First-principles data

HSE06 hybrid DFT predicts that Cs2C2 (P-62m) has a calculated least direct gap of 4.17 eV and a calculated band gap with spin-orbit coupling of 4.11 eV.
r2SCAN+U predicts that Li4 Mn2 O16 Ti3 V3 (P1, no. 1) has an energy above hull of 46 meV/atom and a density of 3.90 g/cm³.
r2SCAN meta-GGA gives LaRhSn5 (P4/mmm) a width of hyperbolic range of 0.00 eV and a mean interband ε2 from 800 to 2500 nm of 49.
r2SCAN+rVV10 predicts that Br1 I7 Sc3 (P3m1, no. 156) has a volume of 35.3 Å³/atom.
r2SCAN meta-GGA predicts that Mo1 Zr1 (Imma, no. 74) has an elastic constant (C11) of 269 GPa, an elastic constant (C12) of 103 GPa, an elastic constant (C13) of 81.8 GPa, an elastic constant (C22) of 208 GPa, an elastic constant (C23) of 118 GPa and an elastic constant (C33) of 230 GPa.
r2SCAN+rVV10 predicts that Ac1 O1 Sb1 Se2 (P4/nmm, no. 129) has a hole mass (in the ab plane) of 0.037 m_e and a hole mass (along c) of 35 m_e.
r2SCAN meta-GGA predicts that As1 C1 Cr3 (Cmcm, no. 63) has a states at the Fermi level per eV per atom of its element (Cr 3d) of 0.43, a states at the Fermi level per eV per atom of its element (C 2p) of 0.089, a states at the Fermi level per eV per atom of its element (As 4s) of 0.010 and a states at the Fermi level per eV per atom of its element (As 4p) of 0.10.
In experiments on CaMgSi2O6 (C2/c), the volume is 10.93 Å³/atom (10 K, diffraction). r2SCAN meta-GGA gives calcium magnesium metasilicate diopside a volume of 11.0 Å³/atom.